We ran r2SCAN+D3(BJ)-ATM+SOC on the cesium silver iodide CsAg$_2$I$_3$ in Immm and found that its harmonic mean of the directional hole effective masses is 0.635 m0.
We ran DFT (PBEsol) on the titanium copper silicide Ti$_3$Cu$_4$Si$_2$ in P-62m and found that its lowest optical-branch frequency at the BZ center (negative for an imaginary mode) is 135.0 cm-1.
When the copper molybdenum bromide Cu$_2$MoBr$_6$ in R-3 is calculated with rVV10, the magnetization M is 0.22 μB/atom.
When ordered Mg$_{0.5}$Zn$_{0.5}$O in C2/c is calculated with hybrid DFT (HSE06), the calculated direct gap E$_g$,dir is 4.297 eV. In experiments on Mg0.5Zn0.5O (alloy, P63mc), the band gap is 4.5 eV (film).
We ran DFT (r2SCAN) on the copper scandium telluride CuScTe$_2$ in I-42d and found that its calculated electronic band gap is 1.17 eV.
When the cobalt iridium silicide CoIrSi$_4$ in R-3m is calculated with DFT (LDA), the DOS near E$_F$ (about ±0.2 eV) is 0.335 states/eV per atom.
We ran DFT (LDA) on InGaAl3N5 in Imm2 and found that its effective mass of electrons is 0.26 m0.
When intermetallic RuRh$_3$Sn$_8$ in P422 is calculated with hybrid DFT (HSE06), the DOS near E$_F$ (about ±0.4 eV) is 0.295 states/eV per atom and the highest Gamma-point phonon wavenumber of the calculated cell is 250.6 cm-1.
We ran r2SCAN+D3(BJ) on the copper aluminum indium oxide CuAl$_4$InO$_8$ in R3m (on the lattice of CuAl4GaO8) and found that its calculated electronic band gap is 1.06 eV.
We ran DFT (r2SCAN) on Ti3Mn2Fe in P4/mmm (+3% biaxial strain in the (001) plane, other dimensions held) (remark: doubtful) and found that its DOS near E$_F$ (about ±0.2 eV) is 1.040 states/eV per atom, its spin polarization near the Fermi level is -39.06 %, its maximum spin magnetic moment on a single atom is 2.724 μB, its E$_{strained}$ − E$_{unstrained}$ is 13.14 meV per atom and its average in-plane stress (tensile positive) is 3.104 GPa.
We ran evGW0@r2SCAN on Cs2CaCd2S4 in C2/m (on the lattice of Cs2CaCd2Se4) and found that its calculated direct gap E$_g$,dir is 3.395 eV.
We ran HISS on intermetallic TaPd$_2$Pt in P4/mmm (on the lattice of VPd2Pt) and found that its calculated electronic band gap is 0.00 eV.
When the rubidium bismuth selenide Rb$_3$BiSe$_4$ in I-43m is calculated with DFT (PBEsol), the formation energy from the elements is -0.73 eV atom⁻¹.
When intermetallic CuNbAl$_2$ in P4/mmm is calculated with PET-OMAD-S (machine-learned potential), the incompressibility is 132 GPa.
We ran DFT (PBEsol) on ordered Ta$_{0.5}$Nb$_{0.5}$Co$_2$Al$_3$ in I4/mmm (+0.5% biaxial strain in the (100) plane) and found that its lowest optical-branch frequency at the BZ center (negative for an imaginary mode) is 116.0 cm-1.
When silver aluminium diselenide in P4$_2$/m is calculated with DFT (r2SCAN), the formation energy from the elements is -0.67 eV atom⁻¹.
We ran hybrid DFT (HSE06) on L12-ordered Ni$_3$Co and found that its formation energy from the elements is -0.04 eV atom⁻¹.
We ran DFT (r2SCAN) on NiAs-type MgTe in P63/mmc (-3% biaxial strain in the (11-20) plane) and found that its E$_{strained}$ − E$_{unstrained}$ is 14.68 meV per atom and its average in-plane stress (tensile positive) is -3.044 GPa.
We ran DFT (r2SCAN) on HfZrRh2As2 in P-4m2 and found that its effective mass of electrons is 0.52 m0.
When intermetallic Ti$_3$PdAg$_2$ in P4/mmm is calculated with PET-OMat-S (machine-learned potential), the isotropic shear modulus μ (Hill approximation) is 39.54 GPa, the VRH Young's modulus is 106.1 GPa, the elastic stiffness coefficient c$_{11}$ is 147.7 GPa, the elastic stiffness coefficient c$_{12}$ is 85.27 GPa, the elastic stiffness coefficient c$_{13}$ is 95.68 GPa and the elastic stiffness coefficient c$_{33}$ is 164.3 GPa.
We ran DFT (PBEsol) on RbBaAs in F-43m and found that its cell volume per atom is 40.3 Å³/atom.
We ran DFT (r2SCAN) on intermetallic CaHfIr$_2$Al in I-4m2 and found that its resistivity ρ at 300 K is 25.8 μΩ-cm.
We ran DFT (PBEsol) on Co2HfSi2 in I4/mmm (+1.5% biaxial strain in the (100) plane) (remark: without LO-TO splitting) and found that its highest optical phonon frequency at Γ is 511 cm-1.
We ran DFT (PBEsol) on SrAsH in P2$_1$/m (-1.6% biaxial strain in the (010) plane) and found that its cell volume per atom is 21.0 Å³/atom.